Simulation summary

orthorhombic InS [Pnnm] was studied in HSE06 (remark: doubtful: the k-points may have missed a band edge, or a crossing of bands), where its theoretical widest gap near the Fermi level equals 1.898 eV and its theoretical gap between filled and empty levels equals 1.898 eV. Measurements on it find a band gap of 1.9 eV (single crystal, 300 K, optical measurements).

Within HISS, a neutral Se interstitial in MgAl2Se4 [I-4] (56-atom cell) is found to have a theoretical widest gap near the Fermi level of 3.645 eV and a theoretical gap between filled and empty levels of 3.645 eV.

Within HSE06, thortveitite-type Sc2Ge2O7 [C2/m] is found to have a theoretical widest gap near the Fermi level of 6.367 eV and a theoretical gap between filled and empty levels of 6.367 eV.

Within HSE06, mercury incorporated on the indium sublattice (HgIn) (next to 4 As) in In2Al5P2As5 [#8] (1 in 6) is found to have a theoretical widest gap near the Fermi level of 1.338 eV and a theoretical gap between filled and empty levels of 0.000 eV.

Zinc incorporated on the gallium sublattice (ZnGa) (site 2 of 2) in InGa2BP4 [#160] (1 in 8) was studied in HSE06, where its theoretical widest gap near the Fermi level equals 0.880 eV and its theoretical gap between filled and empty levels equals 0.000 eV.

Within r2SCAN, arsenic incorporated on the nitrogen sublattice (AsN) (next to 5 In and 1 Sc) in ordered Sc0.5In0.5N [#51] (1 in 16) is found to have a theoretical widest gap near the Fermi level of 0.526 eV and a theoretical gap between filled and empty levels of 0.526 eV.

trigonal Se was studied in HSE06, where its theoretical widest gap near the Fermi level equals 1.566 eV and its theoretical gap between filled and empty levels equals 1.566 eV. Experiment gives it a band gap of 1.74 eV.

V substituting for Si in β-cristobalite SiO2 [I-42d] (1 in 16) was studied in DD-r²SCANH, where its theoretical widest gap near the Fermi level equals 7.464 eV, its theoretical gap between filled and empty levels equals 7.464 eV, its net spin moment of the cell equals 1 μB and its largest spin moment on one atom equals 0.828 μB. Measurements on undoped SiO2 (phase not stated) find a band gap of 9.0 eV (300 K).

Within DSH, a neutral magnesium monovacancy (VMg) in ordered MgS0.5Te0.5 [#122] (32-atom cell) is found to have a theoretical widest gap near the Fermi level of 2.812 eV and a theoretical gap between filled and empty levels of 2.812 eV.

Zinc incorporated on the gallium sublattice (ZnGa) (site 1 of 2) in ordered Ga0.75Al0.25Sb [#115] (1 in 12) was studied in LDA, where its theoretical widest gap near the Fermi level equals 0.206 eV and its theoretical gap between filled and empty levels equals 0.000 eV.

Within r2SCAN, an atomically thin sheet of Zr3Se4Te2 is found to have a theoretical widest gap near the Fermi level of 0.277 eV and a theoretical gap between filled and empty levels of 0.277 eV.

Neutral interstitial chlorine (Cl_i) in TlHgInCl6 [#149] (27-atom cell) was studied in TASK, where its theoretical widest gap near the Fermi level equals 2.135 eV and its theoretical gap between filled and empty levels equals 1.331 eV.